Computed values

| Formula | Space group | Case | measured | Theory | Remark | Result |
|---|---|---|---|---|---|---|
| La4CuGaAs2F2 | P63/mmc | - | - | DFT (r2SCAN) | - | bulk modulus 72 GPa |
| MgTi36Si17N18 | P-6m2 | - | - | DFT (r2SCAN) | - | density 4.64 g/cm³; cohesive energy 5.96 eV/atom; states at Fermi level 0.335 per eV per atom |
| tetragonal Ba2NiScSbO3 | P4/nmm | (100) face, no spin | - | r²SCAN+rVV10 | perhaps lowered by a distortion | surface energy 0.93 J/m² |
| cubic ZnSnF6 | Fm-3m | - | ZnSnF6 (R-3): volume = 13.55 Å³/atom (diffraction) | r²SCAN+rVV10 | - | volume 15.6 Å³ per atom |
| trigonal Cs3CaSn2Br9 | P-3c1 | - | - | HSE06 with spin-orbit coupling | - | calculated band gap 2.61 eV |
| orthorhombic Hg2ScIn3Sn2S12 | Imm2 | silver interstitial defect (Ag_i) | - | r²SCAN+rVV10 | - | volume that one added Ag atom takes up 9.4 Å³; change of the cell's net moment with one Ag atom added 0.00 μB |
| tetragonal Sc8Mg4Hf4As15Te | P4mm | (001) face | - | DFT (r2SCAN) | - | surface energy 0.58 J/m² |
| Pd6PtAu2Hg9 | Cmmm | (001) surface | - | DFT (r2SCAN) | - | surface energy 0.74 J/m² |
| tetragonal Bi2NiO6 | P42/mnm | - | - | r²SCANh | - | formation energy -1.00 eV per atom |
| tetragonal Fe4N3 | I4/mmm | (112) face | - | DFT (r2SCAN) | - | surface energy 1.67 J/m² |
| HfNi6InGa6 | R-3m | - | - | r²SCAN+rVV10 | - | density 8.91 g/cm³; energy above competing phases 164 meV/atom; cohesive energy 4.37 eV/atom; states at Fermi level 0.40 per eV per atom |
| CaTa2O6 | Pbcn | - | - | DFT (r2SCAN) | - | bulk modulus 115 GPa |
| B2SbAs | I-42d | - | - | HSE06+D3 | - | calculated band gap 1.48 eV |
| triclinic Mg2Ga3S6 | P1 | - | - | an optimally tuned hybrid (PBE-based) | - | tuned share of exact exchange at short range 35.8 %; spread of the Wannier function that it's tuned on 1.91 Å² |
| orthorhombic Zr3SiN | Cmcm | (132) face | - | DFT (r2SCAN) | - | surface energy 2.13 J/m² |
| NaBiS2 | I41/amd | - | - | r²SCAN+rVV10 | - | density 5.35 g/cm³; energy above competing phases 22 meV/atom; cohesive energy 3.33 eV/atom |